DFT results

Crystal; Symmetry; Case; Method; Remark; Highest optical phonon frequency at Γ [1/cm]; measured
Ni2 Si2 Y1; I4/mmm; on the lattice of YPd2Si2; PET-MAD-S 1.6 (machine-learned potential); without LO-TO splitting; 301; -
O2 Pb1 Se1 Ti1; P4/mmm; -; vdW-DF-cx; without LO-TO splitting; 357; -
In2WO6; P42/mnm; +1% biaxial strain in the (001) plane; PET-MAD-S 1.6 (machine-learned potential); without LO-TO splitting; 836; -
platinum manganese (MnPt); P4/mmm; -; PBEsol; "not the ground state; without LO-TO splitting"; 226; -
CsCl-type SmCd; Pm-3m; -; r2SCAN; without LO-TO splitting; 104; -
Ag1 F6 Ge1 K1; F4̄3m; -; PET-MAD-S 1.6 (machine-learned potential); without LO-TO splitting; 616; -
rock-salt NaCl; Fm-3m; -; PBEsol; without LO-TO splitting; 167; NaCl (Fm-3m): highest zone-centre phonon 164 cm⁻¹ (film, far-infrared transmission)
Au2PdSn3; P-3m1; -; PBEsol; without LO-TO splitting; 187; -
scandium tantalate (ScTaO₄); Cmmm; -; WC; without LO-TO splitting; 818; -
Ba2 Hf1 O6 Zr1; P4/mmm; at 3 GPa; PBEsol; without LO-TO splitting; 756; -
CsCl-type CaTl; Pm3̄m; +3.38% shear strain between [001] and [110]; LDA; without LO-TO splitting; 151; -
tungsten disulfide (WS₂); -; two-dimensional structure, +1.5% uniaxial strain along a shortest lattice vector; MACE-MPA-0 (machine-learned potential); without LO-TO splitting; 417; -